Ca₃Se₂Te (P3̄m1, #164), P = 2 GPa; r2SCAN (remark: without LO-TO splitting); top zone-centre optical mode: 257 cm⁻¹
SrRhSn (P4/nmm, #129), uniaxially strained by +3% along [110], zero transverse strain; r2SCAN; density of states within about 0.2 eV of the Fermi energy: 0.841 states/eV per atom; total energy per atom referenced to zero strain: 4.736 meV atom⁻¹; axial stress under uniaxial loading (tensile positive): 1.640 GPa
AlBNP (Pmc2₁, #26), (100) in-plane biaxial strain of +3%; PBE0; calculated bandgap: 2.17 eV
PbZn₃TeSe₂S (Pm, #6); PBEsol; polycrystalline P-wave velocity: 3.322 km s⁻¹; transverse acoustic velocity vT in polycrystalline form: 1.605 km s⁻¹; ΘD (elastic): 182.9 K
zirconium(II) oxide (ZrO) (P6̄2m, #189), fixed TiO cell; r2SCAN (remark: doubtful); ρph(300 K) in the ab plane: 9.896 micro-ohm cm; c-axis electron-phonon resistivity at 300 K: 14.16 micro-ohm cm; λ: 0.062; electron mean free path at 300 K: 79.86 nm
Cu2CdGeSe3Te (Cm), -0.5% uniaxial strain along [010]; MACE-MPA-0 (machine-learned potential) (remark: without LO-TO splitting); top zone-centre optical mode: 225 cm⁻¹
MgZrIrIn (F4̄3m, #216); PET-OMat-S (machine-learned potential) (remark: without LO-TO splitting); top zone-centre optical mode: 280 cm⁻¹
VW₂ (I4/mmm, #139), [001], [110] shear strain component = +4.5%; MACE-MPA-0 (machine-learned potential); total energy per atom referenced to zero strain: 8.267 meV atom⁻¹; shearing stress: 3.941 GPa
Ti2Se (P63/mmc), on the lattice of Hf2Se; LDA; density of states within about 0.2 eV of the Fermi energy: 0.792 states/eV per atom
Mg₂HgCd₂S₅ (I4̄m2, #119), P = 1.5 GPa; MS-PBEl; calculated minimum direct band gap: 1.520 eV
theta-aluminum(III) oxide, (001) in-plane biaxial strain of -1%; r2SCAN; a: 11.69 Å; unit-cell parameter b: 2.880 Å; unit cell dimension c: 5.648 Å; volumetric mass density: 3.670 g/cm³; mean NN distance: 1.779 Å; shortest Al nearest-neighbour distance: 1.747 Å [measured: Al2O3 (C2/m): a = 11.795, b = 2.91, c = 5.621 Å (powder, diffraction structure refinement, on the paper's own axes); unstrained Al2O3 (θ, C2/m): density 3.56 g/cm³ (293 K)]
Pb₂Sn₂Te₃Se (Cm, #8); PBEsol; volume per atom: 30.9 Å3/atom
K3BrCl2F6 (C2/m); PBEsol; maximum phonon frequency at Γ (simulation cell): 461.0 cm⁻¹; mixing enthalpy with respect to R3̄m KClF₂ and R3̄m KBrF₂: 0.845 meV atom⁻¹
Te4AsP3Se2 (Cm); HSE06+D3(BJ) (remark: doubtful: it includes the strain energy of another functional's geometry); mixing enthalpy with respect to R3̄m Te₂As₂Se and R3̄m Te₂P₂Se: 5.174 meV atom⁻¹
Zr₂Al (P6̄2m, #189); r2SCAN; density of states within about 0.2 eV of the Fermi energy: 0.752 states/eV per atom
Zr₄SnC₂As (P6̄m2, #187); PBEsol; incompressibility: 153 GPa